formula & symmetry & system & method & remark & calculated E_gap [eV] & observed \\
\hline
orthorhombic indium gallium phosphide (InGaP2) & Pmn21, #31 & (100) slab, slab thickness = 6.0 Å & PBE & - & 1.15 & InGaP2 (phase not stated): band gap 1.83 eV (p-type layer in tandem cell) \\
monoclinic hafnium zirconium oxide (HfZrO4) & P21/m, #11 & (001) slab, slab thickness = 7.1 Å & HSE06@PBE & doubtful: the cells may differ in a second way, such as a distortion that only some of them made, so their differences needn't come from the stated change & 5.47 & - \\
Sc2Te3 & R-3m & sheet, 3 layers & HSE06 & - & 0.93 & - \\
GaAl2As3 & - & (100) film, about 8 Å thick ({110} on the underlying cubic axes), with Sb for the outermost As & HSE06@PBE & - & 1.21 & - \\
Si3H & - & sheet, Br substituted for the outermost H atoms & PBE & - & 0.87 & - \\
Hf2ZrSe6 & R-3 & - & HSE06@PBE & - & 0.98 & - \\
α-GeSe & Pnma, #62 & sheet, 3L & HSE06 & - & 1.42 & GeSe (Pnma): band gap 1.26 eV (nanostructure, 4 layers, diffuse reflectance) \\
rhombohedral Mg6AsP2Br3 & R32, #155 & - & PBE & - & 0.66 & - \\
HgMgZnSe3 & P1 & - & MS2 & - & 1.16 & - \\
monoclinic SnSi3O8 & C2, #5 & - & HSE06@PBE & - & 5.42 & - \\
GaAl3N4 & Pm & - & HSE06@PBE & - & 4.87 & Al0.75Ga0.25N (alloy, wurtzite, P63mc): band gap 5.25 eV (film, 300 K, deep-UV photoluminescence) \\
fluorite-type SrF2 & - & (110) slab, slab thickness = 4.1 Å & HSE06@PBE & - & 7.77 & - \\
CdZnS2 & P3m1 & (11-20) surface, 5.9 Å film & HSE06@PBE & - & 3.26 & - \\
trigonal indium aluminum phosphide (InAlP2) & P3m1, #156 & (11-20) slab, slab thickness = 10.0 Å & PBEsol & - & 1.41 & In0.5Al0.5P (zincblende random alloy, F-43m): smallest direct gap 2.6 eV (film, low-temperature optical absorption) \\
trigonal Mg2AsI & P3m1, #156 & (11-20) slab, slab thickness = 8.2 Å & HSE06@PBE & - & 1.97 & - \\
Zr6FeTe2 & P-62m & - & PBEsol & - & 0.00 & - \\
orthorhombic HfSiO4 & Cmmm, #65 & (010) slab, slab thickness = 9.8 Å & HSE06@PBE & - & 3.01 & bulk HfSiO4 (amorphous): band gap 6.0 eV \\
Ge4H & - & sheet, with Cl for the outermost H & HSE06 & - & 0.86 & - \\
tetragonal scandium indium nitride (ScInN2) & P4/mmm, #123 & (110) slab, slab thickness = 4.6 Å & HSE06 & - & 0.64 & - \\
PdNiSi2 & P21/m & (010) surface, 6.7 Å film & LDA & - & 0.00 & - \\
aluminum nitride (AlN) & - & (10-10) slab, slab thickness = 8.1 Å & HSEsol & - & 3.68 & bulk AlN (wurtzite, P63mc): band gap 6.2 eV (298 K) \\
trigonal titanium sulfide (TiS2) & P-3m1, #164 & sheet, 3L & PBEsol & - & 0.00 & TiS2 (P-3m1): band gap 1.0 eV (film, 1 layer, ARPES) \\
α-quartz SiO2 & - & (0001) slab, slab thickness = 10.9 Å & HSE06@PBE & - & 5.57 & bulk SiO2 (hexagonal, P3121): band gap 8.9 eV (direct) \\
monoclinic Sn2SSe & P21/m, #11 & sheet, 2L & rev-vdW-DF2 & - & 0.75 & - \\